First-principles data

compound & symmetry & system & method & result & experiment \\
\hline
Mg2PN3 & Cmc21 & Ag substituting for Mg, 1 in 16 & DFT (r2SCAN) & computed widest gap near the Fermi level 3.278 eV; computed gap between filled and empty levels 0.181 eV & undoped Mg2PN3 (Cmc21): band gap 5.0 eV (powder, diffuse reflectance) \\
tetragonal LaPtInGa$_2$ intermetallic & P4/nmm & V$_{La}^{×}$, periodic cell with 30 atoms & HSEsol & density of states within about 0.4 eV of the Fermi level 0.402 states/eV per atom & - \\